DFT results

## Ru$_{5}$Ni intermetallic [P-3m1]
SevenNet-l3i5 (machine-learned potential) results
second-order elastic constant C$_{44}$: 66.50 GPa
Voigt-Reuss-Hill Poisson ratio ν$_{VRH}$: 0.365
longitudinal wave velocity of the polycrystalline aggregate: 5.698 km s⁻¹
S-wave velocity of the polycrystalline material: 2.630 km s⁻¹
θ$_{D}$^el: 368.3 K

## SnSi$_{2}$CGe$_{2}$ [P3m1]
PET-MAD-S 1.6+D3(BJ) (machine-learned potential) results
second-order elastic constant C$_{44}$: 47.28 GPa
Voigt-Reuss-Hill Poisson ratio ν$_{VRH}$: 0.244
empirically estimated Vickers hardness: 8.319 GPa
longitudinal wave velocity of the polycrystalline aggregate: 5.825 km s⁻¹
S-wave velocity of the polycrystalline material: 3.391 km s⁻¹
θ$_{D}$^el: 418.4 K

## Pt [Fm-3m]
DFT-PBEsol results
second-order elastic constant C$_{44}$: 81.07 GPa
Voigt-Reuss-Hill Poisson ratio ν$_{VRH}$: 0.391
longitudinal wave velocity of the polycrystalline aggregate: 4.207 km s⁻¹
S-wave velocity of the polycrystalline material: 1.780 km s⁻¹
θ$_{D}$^el: 243.0 K
lab value: C44 = 76.5 GPa (fcc), Poisson's ratio = 0.39, longitudinal speed of sound = 3.96 km/s (polycrystal, 293 K), transverse speed of sound = 1730 m/s, or 1.73 km/s (293 K), Debye temperature = 240 K (calorimetric, low-temperature limit)

## Pt$_{2}$NiCu$_{3}$ intermetallic [P-3m1]
MACE-MPA-0 (machine-learned potential) results
second-order elastic constant C$_{44}$: 59.14 GPa
Voigt-Reuss-Hill Poisson ratio ν$_{VRH}$: 0.327
longitudinal wave velocity of the polycrystalline aggregate: 4.525 km s⁻¹
S-wave velocity of the polycrystalline material: 2.293 km s⁻¹
θ$_{D}$^el: 322.2 K

## Ta$_{3}$MoSe$_{6}$ (tantalum molybdenum selenide) [R3]
PET-OMAD-S (machine-learned potential) results
second-order elastic constant C$_{44}$: 111.3 GPa
Voigt-Reuss-Hill Poisson ratio ν$_{VRH}$: 0.285
longitudinal wave velocity of the polycrystalline aggregate: 4.665 km s⁻¹
S-wave velocity of the polycrystalline material: 2.560 km s⁻¹
θ$_{D}$^el: 315.7 K

## SnGe$_{2}$ (tin germanide) [P3m1]
GFN1-xTB (tight binding) results
second-order elastic constant C$_{44}$: 22.74 GPa

## In6AlBN8 [P-42m]
MACE-MPA-0 (machine-learned potential) results
second-order elastic constant C$_{44}$: 81.78 GPa

## GaAlAs$_{2}$ (gallium aluminum arsenide) [P3m1]
PET-OMAD-S (machine-learned potential) results
second-order elastic constant C$_{44}$: 29.49 GPa

## WC-type VN [P-6m2]
PET-OMat-S (machine-learned potential) results
second-order elastic constant C$_{44}$: 223.5 GPa

## Ga$_{4}$BAs$_{2}$Sb$_{3}$ [R3m]
PET-MAD-S 1.6 (machine-learned potential) results
second-order elastic constant C$_{44}$: 35.48 GPa

## NiPtTe$_{2}$ (nickel platinum telluride) [P-3m1]
PET-OMat-S (machine-learned potential) results
second-order elastic constant C$_{44}$: 21.44 GPa
Voigt-Reuss-Hill Poisson ratio ν$_{VRH}$: 0.385
longitudinal wave velocity of the polycrystalline aggregate: 3.634 km s⁻¹
S-wave velocity of the polycrystalline material: 1.570 km s⁻¹
θ$_{D}$^el: 193.3 K

## SiSn [P-6m2]
DFT-PBE results
remark: doubtful
second-order elastic constant C$_{44}$: 27.20 GPa
Voigt-Reuss-Hill Poisson ratio ν$_{VRH}$: 0.232
empirically estimated Vickers hardness: 5.438 GPa
longitudinal wave velocity of the polycrystalline aggregate: 4.857 km s⁻¹
S-wave velocity of the polycrystalline material: 2.869 km s⁻¹
θ$_{D}$^el: 312.2 K

## rock-salt scandium monocarbide [Fm-3m]
DFT-PBEsol results
second-order elastic constant C$_{44}$: 57.09 GPa
Voigt-Reuss-Hill Poisson ratio ν$_{VRH}$: 0.293
longitudinal wave velocity of the polycrystalline aggregate: 8.417 km s⁻¹
S-wave velocity of the polycrystalline material: 4.556 km s⁻¹
θ$_{D}$^el: 652.7 K

## HgCuAl2O4 [P-6m2]
SevenNet-l3i5 (machine-learned potential) results
second-order elastic constant C$_{44}$: 15.13 GPa
Voigt-Reuss-Hill Poisson ratio ν$_{VRH}$: 0.340

## cinnabar-type cadmium(II) telluride, on the lattice of HgTe
DFT (r2SCAN) results
second-order elastic constant C$_{44}$: 18.47 GPa
Voigt-Reuss-Hill Poisson ratio ν$_{VRH}$: 0.299
longitudinal wave velocity of the polycrystalline aggregate: 3.151 km s⁻¹
S-wave velocity of the polycrystalline material: 1.689 km s⁻¹
θ$_{D}$^el: 175.4 K
lab value: unstrained CdTe (sphalerite, F-43m): Debye temperature = 163 K (0 K); unstrained CdTe (zincblende, F-43m): Poisson's ratio = 0.41, longitudinal speed of sound = 3.4 km/s (300 K), transverse speed of sound = 1.7 km/s (300 K)

## aluminium (Al)
DFT-PBE results
second-order elastic constant C$_{44}$: 35.02 GPa
Voigt-Reuss-Hill Poisson ratio ν$_{VRH}$: 0.323
longitudinal wave velocity of the polycrystalline aggregate: 6.657 km s⁻¹
S-wave velocity of the polycrystalline material: 3.406 km s⁻¹
θ$_{D}$^el: 446.4 K
lab value: C44 = 28.21 GPa (cubic, single crystal), Poisson's ratio = 0.34 (face-centered cubic), longitudinal speed of sound = 6.35 km/s (commercial purity 1100-O), transverse speed of sound = 3.04 km/s (polycrystal, 295 K), Debye temperature = 428 K (referred to 0 K)